First-principles data

crystal; symmetry; system; lab value; functional; remark; result
SiSn; No. 186; (10-10) facet, 7.4 Å film with H-terminated surfaces; -; HSE06@PBE; -; calculated minimum direct band gap 1.615 eV
VTaNbC3; P3m1; neutral V-on-Nb antisite, 24-atom cell, from the pure elements; -; WC; doubtful: it includes the strain energy of another functional's geometry; energy of formation 0.46 eV
Pb2TeSe; No. 26; -; PbSe0.5Te0.5 (alloy, Fm-3m): band gap = 0.3 eV (300 K, optical gap); GGA-PBEsol; -; calculated minimum direct band gap 0.375 eV
GaIn2Sb3; No. 156; neutral V_{In} center (site 2 of 2), 24-atom host supercell; -; r2SCAN+SOC; -; electronic DOS in a window of about ±0.4 eV centered on the Fermi energy 0.320 states/eV per atom
ScIn2SbSe3Te3; No. 44; -; -; GGA-PBEsol; -; enthalpy of formation -0.45 eV per atom
AlCrNbC; No. 187; -; -; GGA-PBEsol; -; enthalpy of formation -0.35 eV per atom
GaInS3; No. 161; (11-20) facet, 9.5 Å thick; -; GGA-PBEsol; -; electron affinity 5.44 eV
NiTeSe; No. 156; (11-20) facet, 9.3 Å thick; -; revPBE; -; surface energy per unit area 0.57 J/m²